First-principles data

At the PET-OMAD-S (machine-learned potential) level, CsNa2LaI6 (R3) shows a mean atomic volume of 43.6 A^3/atom.

At the SCAN+rVV10 level, cubic TiNH (F-43m) shows a mean atomic volume of 8.3 A^3/atom.

At the r2SCAN+D3(BJ) level, orthorhombic titanium trisulphide (TiS3) (Cmcm) (biaxially strained by -0.75% in the (010) plane) shows a mean atomic volume of 18.5 A^3/atom. In the lab, unstrained TiS3 (P21/m) shows a volume of 18.12 Å³/atom (293 K, diffraction).

At the HSE level, cubic AlW (Fd-3m) shows a mean atomic volume of 14.9 A^3/atom.

At the GGA-PBEsol level, B2 CuPd (Pm-3m) (biaxially strained by -1% in the (111) plane) shows a mean atomic volume of 12.8 A^3/atom. Experimentally, unstrained CuPd (Pm-3m) has a volume of 13.34 Å³/atom (diffraction).

At the HSEsol+SOC level, tetragonal IrAgSrGe2 (I-4m2) shows a mean atomic volume of 19.5 A^3/atom.

At the r²SCAN level, tetragonal Cu2MgGeTe4 (I-42m) (biaxially strained by +4.5% in the (001) plane) shows a mean atomic volume of 29.3 A^3/atom.

At the HSE level, Hg3Be3Se4Te2 (P3m1) shows a mean atomic volume of 24.7 A^3/atom.

According to LDA, Sc5GaN6 (P2/m) has a mean atomic volume of 10.6 A^3/atom.

At the MACE-MPA-0 (machine-learned potential) level, cubic Sn4Mn (Im-3m) shows a mean atomic volume of 25.1 A^3/atom.

According to OFR2, tetragonal Cu2RuTi (P4/mmm) has a mean atomic volume of 12.8 A^3/atom.

According to rigid-ion Morse (force field), cuprite dicopper oxide (under an applied pressure of 4 GPa) has a mean atomic volume of 12.6 A^3/atom. Experimentally, Cu2O (Pn-3m) at ambient pressure has a volume of 12.96 Å³/atom (diffraction).